DFT results

DFT-r2SCAN gives orthorhombic CaO₄Ti₂ in Cmcm, #63 a heat of formation of -3.25 eV per atom.
DFT-PBE predicts that tetragonal YZn₁₂ in I4/mmm, #139 has a smallest unscreened plasma frequency for any polarisation direction of 4.98 eV, a ħω_p (largest principal component) of 6.72 eV, a root mean square Fermi velocity of 10.01 10⁵ m/s, a ρ0λ of 16.3 10⁻¹⁶ Ω m², a best-axis ρλ product of 11.7 10⁻¹⁶ Ω m² and a (ρλ)_max (worst axis) of 20.2 10⁻¹⁶ Ω m².
r²SCAN+rVV10 predicts that trigonal O₆Rh₂U in P3̄1m, #162 has a ρ of 8.00 g/cm3, an energy above the lowest-energy combination of other phases of 149 meV atom⁻¹ and a cohesive energy of 5.73 eV per atom.
r²SCAN+rVV10 predicts that monoclinic ClCuSe₂ in P2₁/c, #14 has an electric field gradient Vzz at the Cu site of 4.43 10²¹ V/m², a Cu quadrupolar asymmetry parameter ηQ of 0.32, a nuclear quadrupole resonance (NQR) frequency of copper-63 of 11.98 MHz and a quadrupolar coupling constant CQ of copper-63 of 23.56 MHz.
DFT-r2SCAN predicts that barite-type BaBeF₄ has an electronic dielectric constant of 2.21, a lowest zone-center optical phonon frequency of 20 1/cm and a max. Gamma-point phonon frequency (incl. LO/TO splitting) of 950 1/cm.
DFT-r2SCAN gives cubic InIrSc₂ in Fm3̄m, #225 a ρ of 8.64 g/cm3, a cohesive energy of 5.12 eV per atom and a density of states at the Fermi level of 0.485 per eV per atom.
r²SCAN+rVV10 predicts that Lu2MgSe4 in P2/m has an electron Fröhlich coupling constant α of 1.41, a large electron polaron binding energy of 40.8 meV, a hole Fröhlich coupling constant α of 1.70, an Eb of the large hole polaron of 49.2 meV, an average LO phonon energy of 28 meV and a total (electronic + ionic) dielectric constant used for polaron modeling of 16.7.
DFT-r2SCAN predicts that monoclinic As₄Ba₄CdHg in Cm, #8 has an electron effective mass m* of 0.18 mₑ.
anisotropic Eliashberg theory in r²SCAN predicts that tetragonal H₅Na₂Pt in P4/mmm, #123 has a Tc within anisotropic Migdal-Eliashberg theory at the r2SCAN level of 4.2 K.
r²SCAN+rVV10, harmonic predicts that orthorhombic KP₂PdRb in Cmcm, #63 (element: Rb) has a r2SCAN wavenumber of the lowest Γ-point optical phonon (negative when imaginary) of 61 1/cm, a highest optical phonon frequency at the Gamma point calculated with r2SCAN without LO/TO splitting of 505 1/cm, a minimum r2SCAN phonon frequency at cell-doubling zone-boundary points (negative if imaginary) of 41 1/cm, a r2SCAN most negative phonon frequency (0 if no imaginary modes) of 0 1/cm, a max. phonon freq. (r2SCAN) of 506 1/cm and an average phonon frequency ⟨ω⟩ calculated with r2SCAN of 160 1/cm.
DFT-HSE06 gives trigonal I₄Mg₂PtTe₂ in P3̄m1, #164 a calculated bandgap of 1.14 eV.
DFT-r2SCAN gives Chevrel phase CaMo₆S₈ a color coordinate difference a* − b* of -9.
r²SCAN+D4 predicts that monoclinic Bi₂O₆Te in P2₁/c, #14 has a heat of formation of -1.33 eV per atom.
When YOCl (P4/nmm) is measured, the volume is 16.75 Å³/atom (diffraction). DFT-HSE06 predicts that tetragonal YOCl in P4/nmm has a volume of 16.9 A^3/atom.
DFT-r2SCAN gives tetragonal OPb in I4/mmm, #139 an electron effective mass m* of 0.54 mₑ.
r²SCAN+rVV10 gives LiBiI4 in P2/c a calculated bandgap of 2.74 eV.
DFT-r2SCAN gives YbCoSi3 in I4mm a minimum over directions of the r2SCAN phonon-limited resistivity ρ at 300 K of 17.22 micro-ohm cm, a ratio of the largest to the smallest principal resistivity calculated with r2SCAN of 1.04, a phonon contribution to the electrical resistivity at 77 K (Ziman formula) of 1.99 micro-ohm cm, a phonon-limited temperature coefficient of resistivity α (r2SCAN, 300 K) of 0.392 % per K, an electron transport lifetime τtr at 300 K (Drude model, r2SCAN) of 22.3 fs and a r2SCAN plasma frequency of 3.52 eV.
rev-vdW-DF2 predicts that trigonal H₄MgO₄Zn in P3̄m1, #164 has a ρ of 3.20 g/cm3 and an energy above the lowest-energy combination of other phases of 27 meV atom⁻¹.
PBEsol, harmonic gives orthorhombic Ir₂NiW in Cmcm, #63 (element: Ni) a 1D u_rms (Ni, 298 K, PBEsol) of 0.062 Å.
anisotropic Eliashberg theory in PBEsol predicts that RhPb in P63/mmc has a Tc (aniso. Eliashberg) of 0.0 K.
r²SCAN+rVV10 predicts that triclinic Ga₂PbS₆Si in P1, #1 has a lowest zone-center optical phonon frequency of 34 1/cm, a max. Gamma-point phonon frequency (incl. LO/TO splitting) of 563 1/cm and an average frequency of the IR-active modes of 43 1/cm.
G0W0@r²SCAN predicts that orthorhombic CsNaO₃Ti in Cmcm, #63 has a lowest direct Eg^QP (G0W0 from r2SCAN) of 6.05 eV and a G₀W₀/r²SCAN gap difference Eg(direct) − Eg(fundamental) of 0.06 eV.
r²SCAN, averaged at 300 K gives Mg2MnSbN in P4/mmm an average hole effective mass of 0.48 mₑ.
DFT-PBEsol predicts that elpasolite Cs2LiLaCl6 in Fm-3m has a magnetization M of 0.00 μB per atom.